Within MACE-MPA-0 (machine-learned potential), tetragonal Ta2Cr in I4/mmm is found to have a single-crystal elastic constant C44 of 78.00 GPa, a polycrystalline Poisson's ratio ν (Hill average) of 0.342, a polycrystalline longitudinal sound velocity of 5.019 km s⁻¹, a polycrystalline shear wave velocity of 2.462 km s⁻¹ and a Debye temperature from elastic wave velocities of 326.5 K.

The (101) surface of BaMn2Ge2 in I4/mmm (3.8 Å film) was studied in HSE06 hybrid DFT (remark: doubtful), where its work function equals 4.32 eV.

Neutral gallium on the indium site (Ga_{In}) (site 4 of 5) in trigonal In5GaSe6 in P3m1 (36-atom cell, chemical potentials of the pure elements) was studied in BEEF-vdW (remark: doubtful: it includes the strain energy of another functional's geometry), where its E_form equals -0.26 eV.

Within mBEEF, the (001) surface of CrSbS3 in Pnma (18.8 Å film) is found to have an IP of 5.69 eV.

Within r2SCAN+D3(BJ)-ATM, the rhombohedral Y4Ir2Pd(10-11) surface in R-3m (8.2 Å thick film) is found to have a calculated energy gap of 0.00 eV.

Within DFT (PBEsol), rhenium at the molybdenum position (Re_{Mo}) in orthorhombic Ti3MoSi4 in Pmmm (1 of 4 replaced) is found to have a density of states within about 0.4 eV of the Fermi energy of 0.640 states/eV per atom.

Experimentally, bulk HfO2 (monoclinic, P21/c) has a smallest direct gap of 5.61 eV (powder, 300 K, diffuse reflectance). the tetragonal hafnium oxide(100) surface (3.6 Å thick film) was studied in PBE0@PBE (remark: doubtful: the cells may differ in a second way, such as a distortion that only some of them made, so their differences needn't come from the stated change), where its calculated smallest valence-to-conduction band gap at the same k-point equals 6.464 eV.

Zirconium at the iron position (Zr_{Fe}) in orthorhombic FeB (iron monoboride) in Cmcm (1 of 12 replaced) was studied in rMS-RPBEl, where its density of states within about 0.4 eV of the Fermi energy equals 0.544 states/eV per atom, its spin polarisation near the Fermi level equals -29.93 %, its total magnetization of the cell equals 13.82 Bohr magnetons and its largest on-site spin moment equals 1.484 Bohr magnetons.